Task: estimate the SevenNet-0 (machine-learned potential) result for FeCo9 in P-6m2, no. 187.
Answer: elastic tensor component C44 68.84 GPa

Q: What does PBE give for YNiAl in P-62m, no. 189?
A: The unit cell dimension a is 6.962 angstrom, the unit-cell edge length c is 3.919 angstrom, the calculated density is 5.287 g/cm3 and the mean nearest-neighbour (NN) spacing is 2.696 angstrom.
In experiments on it, a = 7.039 Å (single crystal, single-crystal X-ray diffraction).

Q: What does LDA give for Zn5S4Te in I-4m2, no. 119 (-1.5% biaxial strain in the (001) plane)?
A: The V/N is 20.0 Å3/atom.

Q: What does PET-MAD-S 1.6 (machine-learned potential) give for Cd3PbS3Se in P3m1, no. 156?
A: The V/N is 28.4 Å3/atom.

Task: estimate the r2SCAN result for Sn2CSi2 in R3m.
Answer: electronic DOS in a window of about ±0.2 eV centered on the Fermi energy 0.171 states/eV per atom

Task: estimate the PBE result for Ca3Ni8Al4 in P63mc, no. 186.
Answer: unit cell dimension a 8.583 angstrom and unit-cell edge length c 7.286 angstrom

Task: estimate the HSE06 result for calcium magnesium silicide in Pnma, no. 62 (-1.5% biaxial strain in the (001) plane) (remark: doubtful: the step to a band edge, which was taken from another method's bands, may not hold here).
Answer: calculated energy band gap 0.22 eV
Experiment gives unstrained CaMgSi (Pnma) a band gap of 0.26 eV (photoemission).

Task: estimate the r2SCAN result for Cd10SSe9 in Cm, no. 8 (+4.5% shear strain between [010] and [100]).
Answer: average electron effective mass 0.10 m_0

Task: estimate the GFN1-xTB (tight binding) result for GaAlP2 in R3m, no. 160.
Answer: V/N 21.9 Å3/atom

Q: What does PBE give for TaVN2 in P-6, no. 174 (-1.5% uniaxial strain along [1-100])?
A: The electronic DOS in a window of about ±0.4 eV centered on the Fermi energy is 0.246 states/eV per atom, the strain energy Es is 3.035 meV per atom and the uniaxial stress (+ tensile, − compressive) is -6.023 GPa.

Q: What does PBE+D3(BJ) give for Cd2PI in R3m (-1% biaxial strain in the (0001) plane) (remark: without LO-TO splitting)?
A: The ω_max(Γ) is 301 cm^-1.

Q: What does MACE-MPA-0 (machine-learned potential) give for α-ytterbium dihydride (+1% uniaxial strain along [100])?
A: The V/N is 11.3 Å3/atom.
Measurements on unstrained YbH2 (Pnma) find a volume of 11.78 Å³/atom (diffraction).